DFT results

RPBE run on Cd3HgZn2S6 (Cm, no. 8) finished: hole mass (harmonic mean over directions) = 0.406 m_e
PBE+D3 run on γ-TeO2, (001)-plane biaxial strain: +1.5%, cell clamped out of plane finished: calculated smallest direct gap = 3.041 eV; vs observed: unstrained TeO2 (alpha-TeO2 (paratellurite), P41212): smallest direct gap = 3.79 eV (powder, diffuse reflectance spectroscopy)
MACE-MPA-0 (machine-learned potential) run on LaGa2BO6 (R32, no. 155) finished: elastic constant C11 = 141.7 GPa, elastic constant C12 = 220.1 GPa, elastic constant C13 = 66.70 GPa, elastic constant C33 = 204.1 GPa, elastic constant C44 = -12.53 GPa
RPBE run on MnFeNi2 (P4/mmm, no. 123), biaxially strained by -1% in the (001) plane finished: volume = 11.7 Å³/atom
DFT (PBE) run on Ir3Co (Cmmm, no. 65), biaxially strained by +2.25% in the (001) plane finished: net moment = 0.00 μB/atom
DFT (PBE) run on NaCrN2 (I-42d), -1.6% biaxial strain in the (001) plane finished: volume = 13.3 Å³/atom
RPBE run on TaSiC2 (P3m1), P3m1 order with 25% unlike pairs finished: density of states within about 0.4 eV of the Fermi level = 0.308 states/eV per atom
DFT (PBEsol) run on AuCrS2 (R-3m, no. 166) finished: volume = 18.3 Å³/atom; vs observed: AuCrS2 (R3m): volume = 18.78 Å³/atom (diffraction)
PET-MAD-S 1.6 (machine-learned potential) run on HfZrTi2O8 (Cmm2, no. 35), uniaxially strained by +0.5% along [100] finished: energy relative to the unstrained cell = 0.356 meV/atom, uniaxial stress, positive in tension = 1.954 GPa
revTPSS run on CaSnPbCl6 (P312, no. 149), biaxially strained by +2.4% in the (0001) plane finished: hole mass (harmonic mean over directions) = 0.837 m_e
PET-OMat-S (machine-learned potential) run on TaNbAs2 (Imm2), +1% biaxial strain in the (001) plane finished: energy relative to the unstrained cell = 3.368 meV/atom, mean in-plane stress, positive in tension = 3.018 GPa
DFT (r2SCAN) run on Ti2CN (R-3m, no. 166) finished: density = 5.139 g/cm³, mean distance to the nearest neighbour = 2.139 Å
PBE+D3(BJ) run on bulk Janus 3R-MoSSe, uniaxially strained by -2% along [11-20] (remark: doubtful) finished: mean electron mass = 0.56 m_e
DFT (PBEsol) run on MgCdZn2S4 (Amm2), +1.2% biaxial strain in the (010) plane finished: mean electron mass = 0.17 m_e
PET-MAD-S 1.6 (machine-learned potential) run on rutile (TiO2), biaxially strained by -3% in the (100) plane finished: lowest optical phonon at the zone centre (negative if imaginary) = 102.3 cm⁻¹
DFT (PBEsol) run on HfTaN2 (P-6m2, no. 187) (remark: without LO-TO splitting) finished: top optical phonon = 663 cm-1
PBE+D3(BJ) run on NbTaTe4 (R3m, no. 160), external pressure of 1.5 GPa finished: density of states within about 0.2 eV of the Fermi level = 0.849 states/eV per atom
DFT (PBEsol) run on 1T-PdTe2, external pressure of 8 GPa finished: density of states within about 0.2 eV of the Fermi level = 0.434 states/eV per atom, mean Fermi velocity = 7.516 10⁵ m/s
DFT (PBE) run on TiSe2, sheet finished: density of states within about 0.2 eV of the Fermi level = 0.274 states/eV per atom, mean in-plane Young's modulus of the sheet = 58.27 N/m
DFT (PBEsol) run on Sr2FeVO6 (P4/mmm, no. 123), external pressure of 4 GPa finished: net moment = 0.29 μB/atom
optB88-vdW run on LiAsF6 (R-3) finished: volume = 10.9 Å³/atom
HSE06@PBE run on Sr2SnS4 (Ama2, no. 40) finished: calculated smallest direct gap = 3.572 eV
rev-vdW-DF2 run on Ga2B2N3As (Pmm2, no. 25), external pressure of 4 GPa finished: mean electron mass = 0.46 m_e
DFT (r2SCAN) run on WO3 (P-421m, no. 113), biaxially strained by +2.4% in the (001) plane finished: lattice constant a = 7.773 Å, lattice constant c = 3.756 Å, density = 6.786 g/cm³, mean distance to the nearest neighbour = 1.814 Å, shortest distance from O to its first shell of neighbours = 1.785 Å, longest distance from O to its first shell of neighbours = 2.116 Å; vs observed: unstrained WO3 (P21/c): density = 7.16 g/cm³ (specific gravity)
DFT-LDA run on TaSnW2S8 (Pmm2) finished: density of states within about 0.4 eV of the Fermi level = 0.239 states/eV per atom
MACE-MPA-0 (machine-learned potential) run on SnSiO4 (Cmmm, no. 65), uniaxially strained by +1% along [100] finished: volume = 10.3 Å³/atom
EAM (force field) run on face-centered cubic Mo (remark: doubtful: the cell is unstable against strain in DFT) finished: bulk modulus = 134 GPa; vs observed: Mo (cubic, Im-3m): bulk modulus = 259.77 GPa (298 K)
DFT (r2SCAN) run on NaAg3I4 (P-43m), +1.5% biaxial strain in the (001) plane finished: hole mass (harmonic mean over directions) = 0.634 m_e
LAK run on SmRhIn5 (P4/mmm) finished: density of states within about 0.2 eV of the Fermi level = 0.768 states/eV per atom, spin polarisation near the Fermi level = 61.81 %, largest spin moment on one atom = 5.284 μB
DFT (PBEsol) run on AuFeO2 (C2/m) finished: mean distance from the Fe site to its 6 nearest neighbours = 2.001 Å
DFT (PBE) run on SrFe2HfO6 (R3), +3% biaxial strain in the (0001) plane finished: hole mass (harmonic mean over directions) = 2.998 m_e, largest spin moment on one atom = 3.753 μB, energy relative to the unstrained cell = 18.28 meV/atom, mean in-plane stress, positive in tension = 8.044 GPa
PET-OMAD-S (machine-learned potential) run on SnGe4SeTe4 (Cm) (remark: without LO-TO splitting) finished: top optical phonon = 175 cm-1